Computed values

1. C10H8Br2Fe (space group P2_1, #4): HSE06+D3(BJ) computed bandgap energy 4.8 eV
2. Ga3 N1 P1 Sb1 (space group P3m1, #156): HSEsol computed bandgap energy 0.0 eV
3. Ca2Pt2GaSn3 (space group Cm), at 1.5 GPa: r2SCAN computed bandgap energy 0.0 eV
4. Al1 La1 S3 (space group R-3c, #167), ε = +3% along [1-100], all other strain components zero: HSE06 (remark: doubtful: the cells may differ in a second way, such as a distortion that only some of them made, so their differences needn't come from the stated change) computed bandgap energy 2.1 eV
5. Mg1 O4 Sc2 (space group Cmce, #64), at the lattice parameters of MgLu2O4: r2SCAN0 computed bandgap energy 6.0 eV
6. Be1 Cd5 Te6 (space group P3m1, #156), +2.4% (11-20) biaxial strain: PBE0-1/3 computed bandgap energy 2.6 eV
7. CH4N2O (space group P4/nmm, #129): TM computed bandgap energy 4.7 eV
8. Ag2CdMg3Ga2S8 (space group P1), at 8 GPa: r2SCAN computed bandgap energy 2.8 eV
9. technetium hexafluoride (TcF6) (space group R-3, #148), under 2 GPa: LDA computed bandgap energy 0.0 eV
10. sulfur trioxide (SO3) (space group P-42_1c, #114), under 1 GPa: HSE06+D3(BJ) computed bandgap energy 7.6 eV
11. ZnSbAs (space group P213), at 1 GPa: r2SCAN computed bandgap energy 0.0 eV
12. stolzite (lead tungstate): HISS computed bandgap energy 4.8 eV; vs observed: optical gap 3.8 eV (Urbach fit of room-temperature absorption edge)
13. Co1 Cu7 (space group I4/mmm, #139): BEEF-vdW computed bandgap energy 0.0 eV
14. Ge5Si8C (space group R3m), -3% biaxial strain in the (0001) plane: r2SCAN+rVV10 computed bandgap energy 0.0 eV
15. tetragonal copper nitroprusside (FeCuC5N6O): DD-RSH-CAM computed bandgap energy 6.4 eV
16. Cd1 Cu7 (space group Fm-3m, #225), at the lattice parameters of Cu7In: r2SCAN+SOC computed bandgap energy 0.0 eV
17. manganese(II) bromide (MnBr2) (space group P4/nbm, #125): r2SCAN computed bandgap energy 2.5 eV; vs observed: MnBr2 (P-3m1): band gap 5.1 eV (film, 2 layers, 1.7 K, scanning tunnelling spectroscopy)
18. Ni2 Pd1 Sn2 (space group P3m1, #156), +0.5% (0001) biaxial strain: HSE06 computed bandgap energy 0.0 eV
19. Mg1 O2 Zn1 (space group I-42d, #122), +0.75% (001) biaxial strain: GW (G0W0 from PBE) computed bandgap energy 3.8 eV; vs observed: Mg1 O2 Zn1 (alloy, P63mc): band gap 4.5 eV (film)
20. I2 O2 Sr2 Zn1 (space group C2/m, #12): HSE06 computed bandgap energy 4.6 eV
21. Cl1 La2 N1 O1 (space group P3m1, #156): HSE06 computed bandgap energy 3.5 eV
22. Bi3 O2 Se3 (space group I4/mmm, #139): rev-vdW-DF2 computed bandgap energy 0.3 eV
23. V2CrIr2CuGa2 (space group P-4m2), on the lattice of Ti2CrIr2CuGa2: PBEsol computed bandgap energy 0.0 eV
24. Ga1 Hf4 O8 (space group F-43m, #216), -1.5% (001) biaxial strain: LDA computed bandgap energy 0.0 eV
25. zinc-blende cadmium selenide: HSE06 computed bandgap energy 1.6 eV; vs observed: band gap 1.7 eV (zincblende, 300 K)
26. beta-yttrium disilicate, under 3 GPa: r2SCAN0 computed bandgap energy 7.7 eV
27. C6 Mo2 Si3 V1 (space group P3m1, #156), under uniaxial strain of +3% in the [1-100] direction: r2SCAN computed bandgap energy 0.0 eV
28. D022 niobium trialuminide: HSEsol computed bandgap energy 0.0 eV; vs observed: NbAl3 (phase not stated): band gap 0 eV (metallic, no gap)
29. Cd1 In4 Se7 (space group C2/c, #15): GW (G0W0 from r2SCAN) computed bandgap energy 1.0 eV
30. As1 Mg2 O6 Y1 (space group R3, #146), ordered, space group R3, 100% unlike pairs: r2SCAN computed bandgap energy 4.5 eV
31. AsCl3 (space group R-3): GW (G0W0 from PBE) computed bandgap energy 6.5 eV
32. Cd1 Hg1 S1 Se1 (space group P3m1, #156): r2SCAN computed bandgap energy 0.2 eV